Calculated properties

formula, space group, system, functional, result, expt.
Hg₂Be₄S₃Se₃, P3m1, -, GW (G0W0 from r²SCAN), computed smallest direct gap 2.145 eV, -
HgAsP, Cm, -, rVV10, volume 26.1 Å³/atom, -
BaSrCuO₂Se, I4/mmm, (001) plane strained biaxially by +1%, r²SCAN+SOC, "density of states within about 0.4 eV of the Fermi level 0.329 states/eV per atom; energy relative to the unstrained cell 2.455 meV/atom; mean in-plane stress, positive in tension 1.940 GPa", -
Ti3NbAl4, Pm, -, r²SCAN, density of states within about 0.4 eV of the Fermi level 0.600 states/eV per atom; highest zone-centre vibration of the computed cell 369.6 cm⁻¹; energy of mixing from TiAl and NbAl in the Pnma structure -6.751 meV/atom, -
CaMg2Sb2, P-3m1, +1% biaxial strain in the (0001) plane, DFT-LDA, volume 27.0 Å³/atom, unstrained CaMg2Sb2 (P-3m1): volume 28.51 Å³/atom (diffraction)
LiInSeTe, R3m, -, PET-OMat-S (machine-learned potential), bulk modulus 20 GPa, -
Sc₄Ag₄Al₃In, Imm2, -, OFR2, computed band gap 0.00 eV, -
CdAlNO, Pmc2₁, -, r²SCAN+D3(BJ)-ATM, mean electron mass 0.24 m_e, -